Within GGA-PBE, Lu₂Ni₃Si₅ (Ibam) is found to have a mean atomic volume of 15 Å³/atom.
Within HSE06@PBE, wurtzite BP (P6₃mc) (+2% biaxial strain in the (0001) plane) is found to have a calculated E_gap of 1.9 eV. In experiments on unstrained BP (F-43m), the band gap is 2.0 eV (300 K).
BaO₆SrTi₂ (Fm3̄m) (-0.75% biaxial strain in the (001) plane) was studied in GGA-PBE, where its calculated E_gap equals 1.8 eV. Experiment gives BaO6SrTi2 (alloy, Pm-3m) a band gap of 3.46 eV (film, optical absorption edge).
Within GGA-PBE, ordered Ge₀.₇₅Sn₀.₂₅ (P4̄m2) is found to have a Debye temperature from elastic constants of 280.9 K.